{"compound": "strontium lutetium fluoride SrLuF5", "space_group": "C2/c", "method": "r2SCAN", "calculated density [g/cm³]": 6.401, "⟨dNN⟩ [angstrom]": 2.266, "a-axis lattice constant [angstrom]": 4.259, "b-axis length [angstrom]": 15.52, "lattice constant c [angstrom]": 5.622, "interaxial angle β in the conventional cell [°]": 93.11}
{"compound": "Be3CdS3Se", "space_group": "Amm2", "method": "r2SCAN", "calculated density [g/cm³]": 3.662, "⟨dNN⟩ [angstrom]": 2.213, "a-axis lattice constant [angstrom]": 3.626, "b-axis length [angstrom]": 7.463, "lattice constant c [angstrom]": 10.54, "avg. NN distance at the Be site (4 neighbors) [angstrom]": 2.206}
{"compound": "lead aluminum tantalum oxide Pb2AlTaO6", "space_group": "Fm-3m", "method": "HSE06", "calculated density [g/cm³]": 9.910, "⟨dNN⟩ [angstrom]": 2.105, "a-axis lattice constant [angstrom]": 7.838, "avg. NN distance at the Pb site (12 neighbors) [angstrom]": 2.771}
{"compound": "half-Heusler ErNiSb", "lab value": "a = 6.267 Å (polycrystal, powder X-ray diffraction)", "method": "PBEsol", "calculated density [g/cm³]": 9.428, "⟨dNN⟩ [angstrom]": 2.709, "a-axis lattice constant [angstrom]": 6.257, "avg. NN distance at the Er site (4 neighbors) [angstrom]": 2.709}
{"compound": "ordered KO4I0.5Br0.5", "space_group": "I-4m2", "method": "r2SCAN", "calculated density [g/cm³]": 3.220, "⟨dNN⟩ [angstrom]": 1.878, "a-axis lattice constant [angstrom]": 5.659, "lattice constant c [angstrom]": 13.30, "mean first-shell distance at the K site [angstrom]": 3.027}
{"compound": "calcium cobalt bismuth oxide Ca2CoBiO6", "space_group": "C2/m", "method": "r2SCAN", "calculated density [g/cm³]": 6.188, "⟨dNN⟩ [angstrom]": 2.022, "a-axis lattice constant [angstrom]": 9.418, "b-axis length [angstrom]": 5.496, "lattice constant c [angstrom]": 5.573, "interaxial angle β in the conventional cell [°]": 124.3}
{"compound": "magnesium hydride MgH2", "space_group": "Pnma", "lab value": "MgH2 (tetragonal, P42/mnm): density = 1.45 g/cm³ (298 K)", "method": "PBEsol", "calculated density [g/cm³]": 1.801, "⟨dNN⟩ [angstrom]": 1.987, "a-axis lattice constant [angstrom]": 5.274, "b-axis length [angstrom]": 3.082, "lattice constant c [angstrom]": 5.972, "avg. NN distance at the Mg site (9 neighbors) [angstrom]": 2.116}
{"compound": "ilmenite-type ZnSnO3", "space_group": "R-3", "lab value": "a = 5.284, c = 14.091 Å (ilmenite, powder X-ray diffraction)", "method": "PBEsol", "calculated density [g/cm³]": 6.729, "⟨dNN⟩ [angstrom]": 2.033, "a-axis lattice constant [angstrom]": 5.315, "lattice constant c [angstrom]": 14.04, "avg. NN distance at the Zn site (6 neighbors) [angstrom]": 2.157}
{"compound": "CaPbMo2O8", "space_group": "I-4", "method": "r2SCAN", "calculated density [g/cm³]": 5.597, "⟨dNN⟩ [angstrom]": 1.906, "a-axis lattice constant [angstrom]": 5.354, "lattice constant c [angstrom]": 11.74, "avg. NN distance at the Pb site (8 neighbors) [angstrom]": 2.586}
{"compound": "AsCoO4", "space_group": "Pnc2", "method": "r2SCAN+rVV10", "calculated density [g/cm³]": 6.260, "a-axis lattice constant [angstrom]": 4.716, "b-axis length [angstrom]": 4.237, "lattice constant c [angstrom]": 5.253, "min. NN distance for Co [angstrom]": 1.867}
{"compound": "Mg2LuWO6", "space_group": "R3", "method": "r2SCAN", "calculated density [g/cm³]": 7.409, "⟨dNN⟩ [angstrom]": 2.013, "a-axis lattice constant [angstrom]": 5.281, "lattice constant c [angstrom]": 14.01, "avg. NN distance at the Lu site (6 neighbors) [angstrom]": 2.243}
{"compound": "WCoNi2Si5", "space_group": "Imm2", "method": "r2SCAN", "calculated density [g/cm³]": 6.925, "⟨dNN⟩ [angstrom]": 2.316, "a-axis lattice constant [angstrom]": 3.796, "b-axis length [angstrom]": 3.797, "lattice constant c [angstrom]": 16.66, "avg. NN distance at the W site (10 neighbors) [angstrom]": 2.594}